First-principles data

formula  space group  case  functional  remark  result  observed
B1 PbSe  -  -  HSEsol  -  volume 28 Å³ per atom  volume = 28.45 Å³/atom (120 K, diffraction)
InSb  -  -2% uniaxial strain along [110]  GGA-PBEsol  -  energy relative to the unstrained cell 2.357 meV/atom; uniaxial stress, positive in tension -1.137 GPa  -
AlCu2S3ScSe  No. 1  -  GGA-PBEsol  -  volume 20 Å³ per atom  -
Ag3LiS2  No. 166  -  r2SCAN meta-GGA  doubtful: it relaxed to a cell whose proportions differ from the given one's by over 8%  lowest optical phonon at the zone centre (negative if imaginary) -100.5 cm⁻¹; mean electronic relative permittivity 4.822; long-wavelength refractive index (mean over directions) 2.196; birefringence (extraordinary less ordinary index) -0.234  -
CuPt3  No. 194  -  GGA-PBEsol  -  energy of formation -0.1 eV per atom  -
chalcopyrite CuAlS2  I-42d  +3% biaxial strain in the (110) plane, other dimensions held  HISS  -  theoretical band gap 3.6 eV  unstrained CuAlS2 (I-42d): band gap = 3.5 eV (optical absorption and thermoreflectance)
B4ScTa  No. 71  -  GGA-PBEsol  -  lowest optical phonon at the zone centre (negative if imaginary) 255.8 cm⁻¹; electron-phonon coupling constant λ 0.150; electrons' mean free path at 300 K 32.51 nm  -
SrCaZrPbO6  R3  +0.8% uniaxial strain along [1-100]  DFT-LDA  -  theoretical band gap 2.4 eV  -
PbMgSe2  R3m  -  MS-PBEl  -  mean electron mass 0.35 electron masses  -
GaIr2Zr  No. 139  -  MACE-MPA-0 (machine-learned potential)  -  lowest optical phonon at the zone centre (negative if imaginary) 86.48 cm⁻¹  -
AlIn2N4Y  No. 6  -  r2SCAN meta-GGA  -  volume 15 Å³ per atom  -
ScIrCoAl  F-43m  -  GGA-PBEsol  -  elastic constant C44 105.3 GPa; Poisson's ratio (Hill average) 0.269; longitudinal speed of sound in a polycrystal 5.749 km/s; transverse speed of sound in a polycrystal 3.230 km/s; elastic Debye temperature 445.2 K  -
HfS2Se6TiZr2  No. 1  -  rVV10  -  highest zone-centre vibration of the computed cell 299.1 cm⁻¹; energy of mixing from HfZrSSe3 and TiZrSSe3 in the Cm structure 3.465 meV/atom  -
Co2Mn9Pt  No. 164  -  DFT-LDA  -  density of states within about 0.4 eV of the Fermi level 1.359 states/eV per atom  -
RuPt  P4/nmm  -  GGA-PBEsol  without LO-TO splitting  top optical phonon 239 cm⁻¹  -
GaMgSc2  No. 225  -  HSE06 hybrid DFT  -  theoretical band gap 0.0 eV  -
AlIn3P4  No. 121  -0.8% biaxial strain in the (100) plane  GGA-PBEsol  doubtful  mean electronic relative permittivity 10.23; long-wavelength refractive index (mean over directions) 3.199  -
Al4NPAs2  P-42m  -  PET-MAD-S 1.6 (machine-learned potential)  -  shear modulus (Hill average) 57.25 GPa; Young's modulus (Hill average) 143.1 GPa; elastic constant C11 148.3 GPa; elastic constant C12 68.73 GPa; elastic constant C13 69.35 GPa; elastic constant C33 145.6 GPa  -
Ba2SrNa  F-43m  on the lattice of Ba2SrCa  WC  doubtful  mean Fermi velocity 2.366 10⁵ m/s  -
S2Se2SnTi  No. 156  at 8 GPa  r2SCAN+rVV10  -  lattice constant a 3.527 Å; lattice constant c 22.04 Å; density 5.434 g/cm³; mean distance to the nearest neighbour 2.501 Å; shortest distance from S to its first shell of neighbours 2.402 Å; longest distance from S to its first shell of neighbours 2.522 Å  -
AlInN3Sc  No. 156  -2.25% uniaxial strain along [1-100]  HSE06+BSE  -  refractive index at 589 nm with excitons 2.829  -
rhombohedral perovskite AlBiO3  -  -  GGA-PBEsol  -  static permittivity 54  static permittivity = 94.2 (rhombohedral, ceramic, 298 K)
GeNiPd  No. 129  -0.75% biaxial strain in the (110) plane  r2SCAN meta-GGA  -  strain normal to the (110) plane 0.678 %  -
AgBaGaMg2  No. 107  -  PET-MAD-S 1.6 (machine-learned potential)  -  volume 26 Å³ per atom  -
AuBiO6Sr2  No. 12  +1.6% biaxial strain in the (010) plane  MACE-MPA-0+D3(BJ) (machine-learned potential)  -  volume 16 Å³ per atom  -
Mo2Au  Fmmm  -  HSE06 hybrid DFT  -  theoretical band gap 0.0 eV  -
Be2Cd2STe3  No. 115  -  GGA-PBEsol  -  volume 25 Å³ per atom  -
IOY  No. 166  -  DFT-LDA  -  energy of formation -3.3 eV per atom  -
BrClH4O2V  No. 8  -  RS-DDH  not the ground state  net moment 0.3 μB per atom  -
BiLu2O2PPd2  No. 99  on the lattice of La2Pd2PBiO2  HSE06 hybrid DFT  -  density of states within about 0.2 eV of the Fermi level 0.470 states/eV per atom  -
Au2S2SeSn  No. 36  -  r2SCAN meta-GGA  -  volume 27 Å³ per atom  -
IrRu2Si3  No. 123  -  PET-OMat-S (machine-learned potential)  -  elastic constant C44 76.98 GPa; Poisson's ratio (Hill average) 0.369  -